First-principles data

| formula | space group | case | observed | method | remark | result |
|---|---|---|---|---|---|---|
| α-quartz GeO2 | P3121 | - | a = 4.97, c = 5.65 Å (low-quartz structure, hexagonal), density = 4.21 g/cm³ (trigonal) | r2SCAN meta-GGA | - | a-axis lattice constant 4.988 Å; unit-cell parameter c 5.675 Å; mass density 4.262 g/cm3; average distance from each atom to its closest neighbor 1.742 Å; minimum first-shell distance around Ge 1.742 Å; d<sub>max</sub> from Ge to its first coordination shell 1.749 Å |
| RbAsCl3F | P1 | -4.5% biaxial strain in the (001) plane | - | DFT (PBEsol) | doubtful | a-axis lattice constant 4.881 Å; lattice parameter b 5.009 Å; unit-cell parameter c 8.175 Å; minimum first-shell distance around F 1.764 Å; d<sub>max</sub> from F to its first coordination shell 1.764 Å; out-of-plane strain ε<sub>⊥</sub> for the (001) orientation 4.667 % |
| NaCl-type ScP | - | - | a = 5.309 Å (NaCl type, 298 K), density = 3.28 g/cm³ (X-ray) | r2SCAN meta-GGA | - | a-axis lattice constant 5.324 Å; mass density 3.341 g/cm3; average distance from each atom to its closest neighbor 2.662 Å; average bond length from P to its 6 closest atoms 2.662 Å |
| CdSiP<sub>2</sub> | I-42d, no. 122 | +1.2% uniaxial strain parallel to [110] | unstrained CdSiP2 (chalcopyrite, I-42d): density = 4 g/cm³; unstrained CdSiP2 (tetragonal, I-42d): a = 5.678, c = 10.423 Å | r2SCAN meta-GGA | - | a-axis lattice constant 5.730 Å; unit-cell parameter c 10.40 Å; mass density 3.938 g/cm3; average distance from each atom to its closest neighbor 2.334 Å; minimum first-shell distance around P 2.256 Å; d<sub>max</sub> from P to its first coordination shell 2.581 Å |
| CaSr<sub>2</sub>BaSe<sub>4</sub> | Cmmm, no. 65 | - | - | r2SCAN meta-GGA | - | a-axis lattice constant 8.896 Å; lattice parameter b 12.57 Å; unit-cell parameter c 4.439 Å; mass density 4.473 g/cm3; average distance from each atom to its closest neighbor 3.087 Å; minimum first-shell distance around Sr 3.144 Å |
| CuBa<sub>2</sub>O<sub>3</sub> | Immm, no. 71 | - | - | r2SCAN meta-GGA | - | a-axis lattice constant 3.800 Å; lattice parameter b 4.118 Å; unit-cell parameter c 13.05 Å; mass density 6.279 g/cm3; average distance from each atom to its closest neighbor 2.196 Å; average bond length from Cu to its 4 closest atoms 1.987 Å |
| Al<sub>3</sub>GaAsSb<sub>3</sub> | Amm2, no. 38 | 1 GPa | - | HSE06 hybrid DFT | - | a-axis lattice constant 4.258 Å; lattice parameter b 8.511 Å; unit-cell parameter c 12.02 Å; mass density 4.505 g/cm3; average distance from each atom to its closest neighbor 2.561 Å; minimum first-shell distance around Sb 2.611 Å |
| orpiment (As<sub>2</sub>S<sub>3</sub>) | - | - | a = 4.22, b = 9.57, c = 11.46 Å (monoclinic layered orpiment, powder XRD, on the paper's own axes), density = 3.5 g/cm³ (orpiment, specific gravity) | r²SCAN+D3(BJ) | - | a-axis lattice constant 4.289 Å; lattice parameter b 9.625 Å; unit-cell parameter c 12.18 Å; mass density 3.460 g/cm3; average distance from each atom to its closest neighbor 2.266 Å; interaxial angle β in the conventional cell 110.1 deg |
| Cs<sub>3</sub>TeO<sub>4</sub>F | P-43m, no. 215 | ε<sub>biax</sub> = -1.5% in the (111) plane | - | r2SCAN meta-GGA | - | a-axis lattice constant 6.145 Å; mass density 4.364 g/cm3; average distance from each atom to its closest neighbor 2.357 Å; minimum first-shell distance around F 3.044 Å; d<sub>max</sub> from F to its first coordination shell 3.101 Å; out-of-plane strain ε<sub>⊥</sub> for the (111) orientation 1.231 % |
| ZnCdMg<sub>2</sub>O<sub>4</sub> | I-42m, no. 121 | ε<sub>biax</sub> = +0.8% in the (001) plane | - | r2SCAN meta-GGA | - | a-axis lattice constant 4.746 Å; unit-cell parameter c 9.117 Å; mass density 4.696 g/cm3; average distance from each atom to its closest neighbor 2.006 Å; minimum first-shell distance around Cd 2.189 Å; d<sub>max</sub> from Cd to its first coordination shell 2.189 Å |
| NbO | Pm-3m, no. 221 | - | a = 4.21 Å (X-ray diffraction), density = 7.3 g/cm³ (cubic, theoretical density) | r2SCAN meta-GGA | - | a-axis lattice constant 4.218 Å; mass density 7.229 g/cm3; average distance from each atom to its closest neighbor 2.109 Å; minimum first-shell distance around O 2.109 Å; d<sub>max</sub> from O to its first coordination shell 2.109 Å |
| SrB<sub>2</sub>PtO<sub>6</sub> | R-3, no. 148 | - | - | r2SCAN meta-GGA | - | a-axis lattice constant 4.860 Å; unit-cell parameter c 16.91 Å; mass density 5.767 g/cm3; average distance from each atom to its closest neighbor 1.553 Å; minimum first-shell distance around B 1.376 Å; d<sub>max</sub> from B to its first coordination shell 1.376 Å |
| HfZrS4 | P2/m | - | - | HSE06+D3 | - | a-axis lattice constant 6.303 Å; lattice parameter b 3.639 Å; unit-cell parameter c 12.31 Å; mass density 4.750 g/cm3; average distance from each atom to its closest neighbor 2.536 Å; interaxial angle β in the conventional cell 99.67 deg |
| TiZnO<sub>3</sub> | Cmc2<sub>1</sub>, no. 36 | +1.5% uniaxial strain parallel to [010] | unstrained TiZnO3 (R-3): density = 5.12 g/cm³ (298 K) | r2SCAN meta-GGA | - | a-axis lattice constant 3.014 Å; lattice parameter b 13.91 Å; unit-cell parameter c 5.066 Å; mass density 5.042 g/cm3; average distance from each atom to its closest neighbor 1.894 Å; minimum first-shell distance around O 1.849 Å |
| Al<sub>2</sub>Ti<sub>3</sub>Hf | P-3m1, no. 164 | - | - | DFT (PBEsol) | - | a-axis lattice constant 4.574 Å; unit-cell parameter c 5.593 Å; mass density 6.162 g/cm3; average distance from each atom to its closest neighbor 2.693 Å |
| Ti<sub>3</sub>ZrS<sub>8</sub> | R-3m, no. 166 | 6 GPa | - | r2SCAN meta-GGA | - | a-axis lattice constant 6.754 Å; unit-cell parameter c 17.18 Å; mass density 3.605 g/cm3; average distance from each atom to its closest neighbor 2.412 Å; minimum first-shell distance around Zr 2.510 Å; d<sub>max</sub> from Zr to its first coordination shell 2.510 Å |